crystal  symmetry  method  result  experiment
K$_{2}$Cd$_{2}$Te$_{3}$  No. 36  r2SCAN  computed E$_{g}$^dir 1.35 eV  K2Cd2Te3 (P21/c): band gap 1.93 eV (optical)
Ag$_{2}$TcCl$_{6}$  No. 148  HSE06  computed E$_{g}$^dir 2.69 eV  -
Zr$_{3}$N$_{3}$SCl  No. 166  HSE06  computed E$_{g}$^dir 2.74 eV  -
CrS  No. 87  HSE06  computed E$_{g}$^dir 0.53 eV  -
Ra$_{2}$PbSn$_{2}$S$_{5}$  No. 7  HSE06  computed E$_{g}$^dir 2.08 eV  -
Be4MoO3N2  P3m1  r2SCAN  computed E$_{g}$^dir 1.98 eV  -
CaLu$_{2}$O$_{4}$  No. 227  HSE06  computed E$_{g}$^dir 5.53 eV  -
KIF$_{5}$(HF$_{2}$)  No. 38  HSE06  computed E$_{g}$^dir 6.32 eV  -
Ca$_{2}$CdAs$_{2}$  No. 36  HSE06  computed E$_{g}$^dir 1.58 eV  band gap 1.0 eV (UV/vis absorption)
Nb$_{2}$I$_{5}$Br$_{3}$  No. 1  HSE06  computed E$_{g}$^dir 1.37 eV  -
LaBC2N2  C2/m  r2SCAN  computed E$_{g}$^dir 0.52 eV  -
Ni$_{2}$PdCl$_{6}$  No. 164  HSE06  computed E$_{g}$^dir 3.39 eV; mass per unit volume 3.34 g/cm3  -
CaMg3Zn2P4  P-3m1  HSE06  computed E$_{g}$^dir 2.24 eV  -
(C2H8N)2(Br2)Br2  C2/m  HSE06+D3  computed E$_{g}$^dir 3.35 eV; mass per unit volume 2.21 g/cm3  -
AgGaSiS$_{4}$  No. 23  HSEsol  computed E$_{g}$^dir 3.48 eV; mass per unit volume 3.48 g/cm3; energy relative to the most stable decomposition products 69 meV per atom  -
CsCuF$_{4}$  No. 140  HSE06  computed E$_{g}$^dir 4.28 eV; mass per unit volume 3.61 g/cm3  -